Simulation summary

Formula	Space group	Case	expt.	Method	Remark	Average volume per atom [A^3/atom]
delafossite CuTaN2	R-3m	biaxially strained by -1.2% in the (0001) plane	unstrained CuTaN2 (R-3m): volume 12.38 Å³/atom (293 K, diffraction)	MACE-MPA-0 (machine-learned potential)	-	12.5
Cu4In3Sn	Pmm2	uniaxial strain ε = -2% along [100]	-	PET-OMat-S (machine-learned potential)	-	18.1
Sr3ZrTi2O9	P-3m1	biaxially strained by +0.75% in the (11-20) plane	-	rigid-ion Morse (force field)	-	12.9
tetragonal perovskite BaTiO3	-	-	volume 12.85 Å³/atom (diffraction)	PET-OMat-S (machine-learned potential)	-	13.5
Ru2B3	P63/mmc	-1% biaxial strain in the (0001) plane	unstrained Ru2B3 (P63/mmc): volume 9.36 Å³/atom (diffraction)	PET-MAD-S 1.6 (machine-learned potential)	-	9.2
cubic GaAs	-	biaxially strained by -1.5% in the (001) plane	unstrained GaAs (F-43m): volume 22.59 Å³/atom (diffraction)	DFT-PBEsol	-	22.3
Cs2SnBr6	Fm-3m	-	-	r2SCAN+SOC	-	36.8
MgIn	P4/mmm	-	volume 23.03 Å³/atom (diffraction)	AM05	-	22.7
Ta3CN2	Amm2	-	-	DFT-PBEsol	-	11.5
Cd4SbB3O10	Cm	-	-	MACE-MPA-0 (machine-learned potential)	-	12.8
NaMgP	P63mc	biaxially strained by +1.5% in the (0001) plane	-	DFT-PBEsol	-	25.2
K2MnPI	Ima2	biaxially strained by +2% in the (100) plane	-	MACE-MPA-0 (machine-learned potential)	not the ground state	34.1